First-principles data

Compound, Symmetry, System, observed, Method, Remark, Result
CsKPdH₂, R3m, -, -, N12, without LO-TO splitting, highest phonon wavenumber at q = 0 (without LO–TO splitting) 1717 1/cm
Ta3NbV2C6, P4mm, -, -, DFT (PBEsol), -, density of states within about 0.4 eV of the Fermi energy 0.453 states/eV per atom; shear modulus (VRH average) 215.5 GPa; isotropic Young's modulus in the Voigt–Reuss–Hill (VRH) scheme 529.9 GPa; elastic constant C11 605.9 GPa; elastic constant C12 243.2 GPa; elastic constant C13 135.7 GPa
Mn₂Ge, P6₃/mmc, +0.5% isotropic strain within the (0001) plane, -, r2SCAN meta-GGA, -, atomic volume 13.9 A^3/atom
rhombohedral barium titanium oxide, R3m, +2.25% axial strain along [11-20] at fixed cross-section, "unstrained BaTiO3 (P4mm): smallest direct gap = 3.05 eV (298 K, optical absorption)", HSE06 hybrid DFT, -, "calculated direct gap Eg,dir 4.442 eV"
Ca₂PtAuP₂, P-6m2, +1.5% isotropic strain within the (001) plane, -, PBEsol+SOC, -, density of states within about 0.2 eV of the Fermi energy 0.288 states/eV per atom
Cs₂SrH₄, I4/mmm, at the lattice parameters of Cs₂CaH₄, -, r2SCAN meta-GGA, -, static relative permittivity 9.2
RuCu3, Pmmm, on the lattice of RuIr3, -, HSE06 hybrid DFT, -, density of states within about 0.2 eV of the Fermi energy 0.550 states/eV per atom; average Fermi velocity 4.712 10⁵ m/s
w-boron nitride, P6₃mc, +2.4% axial strain along [11-20] at fixed cross-section, unstrained BN (phase not stated): band gap = 5.8 eV (298 K), DD-r2SCANH, -, calculated band-gap energy 7.34 eV
Nd₂Ir₃Pt, R-3m, -, -, LDA+U, -, net magnetic moment μ 1.02 μB/atom
BaCaBiF, P4/nmm, -, -, SevenNet-l3i5+D3(BJ) (machine-learned potential), -, bulk modulus 29 GPa
PtSBr₂, P2₁/m, +1% isotropic strain within the (100) plane, -, DFT-LDA, -, softest optical mode frequency at q = 0 (negative if unstable) 49.19 1/cm
Ta₃Ir₅, Amm2, -, -, MACE-MPA-0 (machine-learned potential), -, shear modulus (VRH average) 121.3 GPa; isotropic Young's modulus in the Voigt–Reuss–Hill (VRH) scheme 323.8 GPa; Poisson's ratio νH in the Hill approximation 0.334; longitudinal wave velocity of the polycrystalline aggregate 4.918 km s⁻¹; transverse acoustic velocity vT in polycrystalline form 2.454 km s⁻¹; θD^el 328.8 K
Bi₃Sb₂S, P-3m1, -, -, DFT (PBEsol), -, atomic volume 28.8 A^3/atom
zinc-blende indium(III) antimonide, -, [110] axis strained uniaxially by -1%, unstrained InSb (F-43m): volume = 34.12 Å³/atom (diffraction), r2SCAN meta-GGA, -, atomic volume 35.1 A^3/atom
Ca8Pd3Au, P422, -, -, r2SCAN meta-GGA, -, heat of formation -0.53 eV atom⁻¹
Sc6In3PN2, C2/m, -, -, HSE06 hybrid DFT, -, bulk modulus 94 GPa